Computed values

orthorhombic Zr3InC (space group #63), In-site Ga, site fraction 1/6 | DFT (r2SCAN) | a-axis length: 3.431 Å | b: 11.92 Å | cell length c: 9.261 Å | mean dopant–neighbour distance over the 8 closest atoms: 2.981 Å | per-atom volume change ΔV/V0: -1.169 %
cubic LaYGaAl (space group #216) | DFT (r2SCAN) | a-axis length: 7.380 Å
trigonal ordered Sr0.25Ca0.75Zn2 (space group #156) | DFT (r2SCAN) | a-axis length: 5.639 Å | cell length c: 8.782 Å
rhombohedral In2Ga2STe3 (space group #160) | DFT (r2SCAN) | a-axis length: 4.195 Å | cell length c: 41.17 Å
trigonal TaPt3Se8 (space group #164) | r2SCAN+D3(BJ) | a-axis length: 3.662 Å | cell length c: 22.63 Å
rhombohedral Co2AgCu4 (space group #160), Co-site Fe (site 1 of 2), with 25% iron | DFT (r2SCAN) | a-axis length: 2.584 Å | cell length c: 44.92 Å | mean dopant–neighbour distance over the 12 closest atoms: 2.577 Å | per-atom volume change ΔV/V0: 0.645 %
cubic Tb4PtGa12 (space group #229) | DFT (PBEsol) | a-axis length: 8.485 Å; vs experimental value: a = 8.585 Å
tetragonal CaPt3B (space group #99) | DFT (r2SCAN) | a-axis length: 3.988 Å | cell length c: 4.937 Å
tetragonal Fe7Co (space group #123), Fe-site Ru (site 1 of 4), site fraction 1/28 | DFT (PBEsol) | a-axis length: 3.971 Å | cell length c: 5.619 Å | mean dopant–neighbour distance over the 8 closest atoms: 2.465 Å | per-atom volume change ΔV/V0: 1.236 %
cubic titanium disulfide, Ti-site P, site fraction 1/16 | DFT (r2SCAN) | a-axis length: 9.798 Å | mean dopant–neighbour distance over the 6 closest atoms: 2.271 Å | per-atom volume change ΔV/V0: -0.350 %
Heusler MnCo2Si (space group #225) | DFT (PBEsol) | a-axis length: 5.560 Å; vs experimental value: a = 5.64 Å (L2_1 Heusler, powder X-ray diffraction)
monoclinic AgCuS6 (space group #12) | r2SCAN+D3(BJ) | a-axis length: 14.12 Å | b: 3.580 Å | cell length c: 6.662 Å | crystal density: 3.614 g/cm^3 | mean NN distance: 2.120 Å | conventional unit-cell parameter β: 96.96 deg
tetragonal Sc2InN3 (space group #129) | DFT (r2SCAN) | a-axis length: 3.224 Å | cell length c: 13.72 Å | crystal density: 5.745 g/cm^3 | mean NN distance: 2.244 Å | smallest interatomic separation: 2.211 Å
monoclinic SnSb4Se7 (space group #11) | r2SCAN+rVV10 | a-axis length: 11.63 Å | b: 4.018 Å | cell length c: 14.79 Å
K3Nb2BiO9 (space group P-3m1), N substituting for O (next to 2 Nb), 1 in 18 | DFT (r2SCAN) | a-axis length: 5.740 Å | cell length c: 7.045 Å | mean dopant–neighbour distance over the 2 closest atoms: 2.049 Å | per-atom volume change ΔV/V0: 0.870 %
CoPdSi (space group P4/nmm), Ge substituting for Si, 1 in 8 | DFT (r2SCAN) | a-axis length: 3.554 Å | cell length c: 6.007 Å | mean dopant–neighbour distance over the 9 closest atoms: 2.489 Å | per-atom volume change ΔV/V0: 0.902 %